With band alignment in G0W0 (on r2SCAN's bands), we obtain for the (001) surface of TlBi(AsO₄)₂ in I4̄ a G0W0 ionization potential of the most stable surface of 8.62 eV and a G0W0 electron affinity of 5.64 eV.
With PBEsol, we obtain for Ca₂SmNi₂ intermetallic in C2/m (remark: 4f moments left out) a magnetic moment per atom of 0.00 Bohr magnetons per atom.
Calculations on lithium-doped ZnO with a dopant concentration of 10^20 cm⁻³, grown at 1300 °C with anion share 1 and a hydrogen partial pressure of 10^−0.5 bar with HSE (33% exact exchange) with charged-cell correction (remark: hydrogen from H2 or its compound with the anion, whichever gives it the lower chemical potential) yield an EA − EV of 0.499 eV.
With our DFT code (rVV10), we obtain for Mg-ZIF (2-Br, 4-F, 5-F) a zero-frequency dielectric constant of 2.18, a density ρ of 1.50 g/cm3 and a diameter of the largest included sphere (Di) of 10.4 Å.
With band-to-band tunnelling in the simulated diode, from HSE06-matched PBE bands, we obtain for 0.5-µm-thick AlGaAs₂ doped at 5×10¹⁶ cm⁻³ a log₁₀ of the tunnelling current density Jt at the breakdown voltage of -16.6 A/cm².
With RPBE, we obtain for the (001) surface of Fe₂PdCuSb₂ (iron palladium copper antimonide) in Pmma a hydrogen adsorption energy calculated with the RPBE functional of 0.66 eV, a RPBE adsorption energy of CO of -0.37 eV and a H adsorption energy minus CO adsorption energy (RPBE) of 1.04 eV.
Calculations on Ni₃GaBi₂ intermetallic in R3̄m with r²SCAN yield a computed band gap Eg of 0.00 eV.
Calculations on the (103) surface of BaNi2Si2 in I4/mmm (no spin) with r²SCAN yield an E_surf of 0.82 J/m².
Calculations on the (213̄1) surface of PrMgGa intermetallic in P6̄2m with r²SCAN yield an E_surf of 1.12 J/m².
With VASP (PBEsol), we obtain for CdTe grown at 1000 °C with anion share 1, incorporating 50% ZnTe and 10^20.7 lithium atoms per cm³ (remark: in holes, at the solubility limit) a log10 of the doping limit in cm⁻³ of 20.35.
Calculations on PbZn4Cl12 in P312 with rev-vdW-DF2 yield a magnetic moment per atom of 0.00 Bohr magnetons per atom.
With VASP (PBEsol with hybrid band edges), we obtain for a crystal of CuScO₂ grown at anion share 0.55, copper share 1 and a temperature of 475 °C, with magnesium doping of 10^17.5 per cm³ an EA − EV of 0.256 eV.
Calculations on brucite MDH in P3̄m1 with r2SCAN+rVV10 yield a magnetic moment per atom of 0.00 Bohr magnetons per atom.
With our DFT code (PBEsol), we obtain for Si: silicon with 2 Si added, structure 58fc91 a net change in energy since the start of -0.69 eV.
Calculations on LaAlF₆ (lanthanum aluminum fluoride) in C2/m with r2SCAN+rVV10 yield an E_form of -4.09 eV per atom.
Calculations on the (10-14) surface of SrTaN2 in R-3m with PBE yield a workfunction of 1.72 eV.
Calculations on the (112̄0) surface of AgAlSeS in P3m1 with r2SCAN+rVV10 yield an E_surf of 0.55 J/m².
Calculations on the (0001) surface of SrPt₃ intermetallic in R3̄m with r²SCAN yield a workfunction of 2.64 eV.
Calculations on Ca₃Au₄ intermetallic in R3̄ with PBE yield an E_form of -0.79 eV per atom.
With PBEsol, we obtain for NaGdS₂ (sodium gadolinium sulfide) in R3̄m a largest atomic magnetic moment of 6.88 μ_B, a magnetic polarization J of 0.00 T and a ferromagnetic stabilization energy relative to the lowest competing magnetic order of -6 meV per magnetic atom. Experiment gives it a saturation moment per atom of 1.8 μB (powder, 0.5 K, SQUID magnetometry).
Calculations on the (0001) surface of NiSi₃As in P3̄m1 (no spin) with r²SCAN yield a workfunction of 5.22 eV.
Calculations on Fe₂AsS₃ in Pm with r²SCAN yield an E_form of -0.41 eV per atom.
Calculations on Sr3PO4N in Cc with an estimate of Eu²⁺'s light (r2SCAN+U ΔSCF and a learned potential's force constants) yield an estimated Eu²⁺ Stokes shift of 0.28 eV and a predicted full width at half maximum of Eu²⁺ emission at 300 K of 217 meV.
Calculations on BaNi₄Ge (barium nickel germanide) in Cmmm with r²SCAN yield a magnetic moment per atom of 0.00 Bohr magnetons per atom.